Computed values

Calculations on GaInSSe in R3m (-3% (0001) biaxial strain) with r2SCAN+D4 yield an average volume per atom of 24.4 Å³ per atom.
Calculations on SnInTi6 in P-6m2 with hybrid DFT (HSE06) yield an average volume per atom of 17.7 Å³ per atom.
With DFT (PBEsol), we obtain for CdAu3 in Pm-3m an average volume per atom of 17.5 Å³ per atom. In experiments on CdAu3 (P4/mmm), the volume is 17.46 Å³/atom (diffraction).
Calculations on ZnSn2MgTe4 in C2/m with DFT (r2SCAN) yield an average volume per atom of 28.6 Å³ per atom.